Computed values

1. α-Si3N4, B on the Si site (site 2 of 2), 1 in 12: SevenNet-l3i5 (machine-learned potential) substitution energy 2.53 eV
2. ScCl3 (R-3), neutral Cl monovacancy, under +1.5% of biaxial strain in the (0001) plane, 32-atom cell: PBE net spin moment of the cell 1 μB, largest spin moment on one atom 0.226 μB
3. ordered Hf0.25Zr0.75SiSe0.5S0.5 (I4mm): PBEsol calculated band gap 0.00 eV
4. GeSiO4 (Cmmm), neutral O vacancy (next to 2 Ge and 1 Si), 48-atom cell, from the pure elements: SevenNet-0 (machine-learned potential) formation energy 4.62 eV
5. Ga2AlN3 (Imm2), (010) surface, 14.2 Å film: PBE+D3(BJ) (remark: doubtful: it includes the strain energy of another functional's geometry) surface energy 2.30 J/m²
6. SrCuSb (P6_3/mmc), neutral Cu monovacancy, 24-atom cell, from the pure elements: SevenNet-l3i5 (machine-learned potential) formation energy 0.10 eV
7. ZnSnAs2 (R3m), Se on the As site (next to 1 Sn and 3 Zn), 7.14% Se: PBE lattice constant a 4.227 Å, lattice constant c 20.62 Å, mean distance from the doped site to its 4 nearest neighbours 2.611 Å, change in volume per atom 1.066 %
8. InSc2N3 (Immm), (010) surface, 4.5 Å film: LDA ionization energy 4.52 eV
9. GaCl3 (C2/m): PBE+D3(BJ) mean distance from Ga to its 6 nearest neighbours 2.385 Å
10. PbSiN2 (P3m1): PET-OMat-S+D3(BJ) (machine-learned potential) volume 14.9 Å³ per atom
11. Sr2TiSnO6 (I4/m), (100) surface plane, 8.4 Å film: PBEsol mean distance to the nearest neighbour 2.039 Å, distance between the film's outermost nuclei 7.805 Å, shortest distance between two atoms 1.756 Å
12. NaPd3O4 (Pm-3n): r²SCAN density of states within about 0.4 eV of the Fermi level 0.389 states/eV per atom
13. ordered Hf0.5Ti0.5Te0.5Se1.5, 2D sheet: LDA (remark: doubtful) work function 5.41 eV
14. ordered YSc0.5Ga0.5N2 (R-3m), Al on the Y site, 1 in 8: HSE06 calculated widest gap near the Fermi level 1.829 eV, calculated gap between filled and empty levels 1.829 eV
15. CaCuP (P6_3/mmc), neutral Ca monovacancy, 24-atom cell, from the pure elements: r²SCAN formation energy 3.66 eV
16. 1T-PtSe2 (P-3m1), sheet, 1 layer: PBE ionization energy 5.70 eV
17. ordered Sb2S1.5Te1.5, 2D sheet: PW91 (remark: doubtful) electron affinity 5.01 eV
18. zinc blende GaP, (110) surface plane, 15.6 Å film: LDA electron affinity 4.44 eV; vs lab value: electron affinity 3.74 eV ((110) face, photoemission ionisation energy less the band gap)
19. AuSb2 (Pa-3), Ga on the Au site, 1 in 8: r²SCAN density of states within about 0.4 eV of the Fermi level 0.359 states/eV per atom
20. LuLa (P-6m2), (11-20) surface, 10.6 Å film: PET-OMat-S (machine-learned potential) surface energy 0.79 J/m²
21. TiC (R-3m), under +3% of biaxial strain in the (111) plane: PBEsol lattice constant a 3.128 Å, lattice constant c 7.298 Å
22. orthorhombic NiGe (Pnma): r²SCAN volume 13.3 Å³ per atom; vs lab value: volume 13.40 Å³/atom (diffraction)
23. BaSrMg2 (Cm): PET-MAD-S 1.6 (machine-learned potential) bulk modulus 17 GPa
24. rutile GeO2, neutral O monovacancy, 24-atom cell, O-rich: LAK (remark: doubtful: it includes the strain energy of another functional's geometry) formation energy 5.17 eV